SiGe (P3m1), at p = 3 GPa
functional: r²SCAN
remark: without LO-TO splitting
highest Γ-point phonon frequency: 429 1/cm
expt.: Si0.5Ge0.5 (diamond-type random alloy, Fd-3m): highest zone-centre phonon 490 cm⁻¹ (film, 300 K, Raman scattering)

SnPt3Ge2 (P6/mmm)
functional: HSE
formation energy per atom: -0.32 eV per atom